Calculated properties

Crystal & Space group & System & experimental value & Functional & Remark & Result \\
\hline
Bi$_{2}$GaAlO$_{6}$ & Cm & - & - & r²SCAN+rVV10 & - & calculated bandgap energy 2.46 eV \\
CoFeCrO$_{4}$ & Imma & - & - & r²SCAN+U & - & formation enthalpy -1.85 eV/atom \\
Cu$_{2}$Hg$_{2}$Se$_{2}$IBr & P2$_{1}$ & - & - & HSE06+D3 & - & calculated bandgap energy 1.81 eV \\
RuCl2F2 & P21/c & - & - & r²SCAN+rVV10 & - & calculated direct gap E$_{g}$^dir 1.14 eV \\
ScReMn & Imma & - & - & r2SCAN & - & crystal density 9.71 g/cc; energy above the convex hull of competing phases 32 meV atom⁻¹; cohesive energy of the solid 5.18 eV/atom; N(E$_{F}$) 0.77 per eV per atom \\
Sr$_{3}$Zn$_{2}$O$_{4}$I$_{2}$ & I4/mmm & - & - & HSE06 & - & calculated direct gap E$_{g}$^dir 2.96 eV \\
RuOF$_{3}$ & Cc & - & - & a study of an altermagnet's splitting in HSE06 (with r²SCAN's k-mesh correction) & from a coarse k-mesh & mean altermagnetic spin-splitting energy calculated with the HSE06 hybrid functional 0.074 eV \\
AlCrVTe$_{4}$ & Pmc2$_{1}$ & - & - & r2SCAN & - & crystal density 5.40 g/cc; cohesive energy of the solid 3.47 eV/atom \\
cubic perovskite CsPbCl$_{3}$ & - & - & - & G0W0 with spin-orbit coupling & - & calculated bandgap energy 2.46 eV \\
Fe$_{3}$As$_{2}$P$_{4}$ & Pnnm & - & - & HSE06 & - & calculated direct gap E$_{g}$^dir 1.53 eV \\
Ruddlesden–Popper Li$_{2}$La$_{2}$Ti$_{3}$O$_{10}$ & - & - & - & PBEsol & - & total magnetic moment per atom 0.00 μ_B/atom \\
GdPd6Bi & Fm-3m & - & - & PBE & - & V/N 17.7 Å3/atom \\
BaB2O3F2 & P21 & - & - & DD-r²SCANH with spin-orbit coupling & - & calculated bandgap energy 11.13 eV \\
Rb$_{2}$AgNiF$_{6}$ & I4/mmm & - & - & r²SCAN+U & the magnetic order is undecided & largest atom-resolved magnetic moment 1.62 Bohr magnetons; J$_{s}$ 0.08 T; FM stabilisation energy against the most favourable competing order 6 meV per magnetic atom \\
half-Heusler MnNiSb & F-43m & transition: Curie & - & PBE linear response, mean field & - & T$_{C}$^MFA (linear response) 1221 K \\
VReBr$_{6}$ & R$\bar{3}$ & - & - & r²SCAN+U & - & V/N 26.6 Å3/atom \\
Ba$_{2}$MnTaO$_{6}$ & I4/mmm & - & - & r²SCAN+U & - & crystal density 7.48 g/cc; energy above the convex hull of competing phases 2 meV atom⁻¹ \\
Cs$_{2}$Au$_{2}$SnS$_{4}$ & Fddd & - & - & r2SCAN & - & crystal density 5.36 g/cc; energy above the convex hull of competing phases -31 meV atom⁻¹; cohesive energy of the solid 3.43 eV/atom \\
Bi$_{2}$NiO$_{2}$F$_{4}$ & I4/mmm & - & - & r2SCAN & - & formation enthalpy -2.04 eV/atom \\
CrO & R$\bar{3}$m & - & - & HSE06 & - & calculated bandgap energy 0.16 eV \\
Ca$_{2}$MgWO$_{6}$ & I4/m & - & - & r2SCAN & - & total magnetic moment per atom 0.00 μ_B/atom \\
AcBiOTe2 & R-3m & - & - & HSE06 & - & calculated direct gap E$_{g}$^dir 1.47 eV \\
D03 FeCo$_{3}$ & - & - & - & PBE & - & crystal density 8.56 g/cc; energy above the convex hull of competing phases 61 meV atom⁻¹; cohesive energy of the solid 4.97 eV/atom; N(E$_{F}$) 1.35 per eV per atom \\
IrTaTe$_{4}$ & C2/m & - & - & r²SCAN+rVV10 & - & calculated bandgap energy 0.00 eV \\
Ba$_{2}$TaO$_{3}$N & Cmcm & - & - & G0W0 with the Bethe-Salpeter equation (from r²SCAN) & - & calculated G0W0+BSE optical gap 1.95 eV; G0W0-BSE energy of the first direct exciton 1.95 eV; calculated electron–hole binding energy counted in the optical gap E$_{opt}$ 0.31 eV \\
BiBr & C2/m & - & - & vdW-DF-cx & - & formation enthalpy -0.45 eV/atom \\
AuTaTe$_{3}$ & Cmcm & - & - & PBE & - & formation enthalpy -0.20 eV/atom \\
double perovskite Sr$_{2}$MnReO$_{6}$ & - & - & - & r²SCAN+U & - & crystal density 6.65 g/cc; energy above the convex hull of competing phases -25 meV atom⁻¹; N(E$_{F}$) 0.22 per eV per atom \\
NiSc$_{4}$BN$_{4}$ & P4/nmm & - & - & r2SCAN & - & V/N 10.9 Å3/atom \\
HoScO$_{3}$ & Cm & - & HoScO3 (Pnma): band gap 5.95 eV (film, ellipsometry) & HSE06 & 4f levels left out & calculated direct gap E$_{g}$^dir 5.49 eV \\
MnTcO3 & R3c & transition: Néel & - & r²SCAN+U+rVV10 fit to orders & - & MFA antiferromagnetic transition temperature T_N by energy-mapping analysis 685 K \\
VOBr & R-3 & - & VOBr (Pmmn): density 4.53 g/cm³ (X-ray density) & PBE & - & crystal density 4.11 g/cc; energy above the convex hull of competing phases 163 meV atom⁻¹; cohesive energy of the solid 4.80 eV/atom \\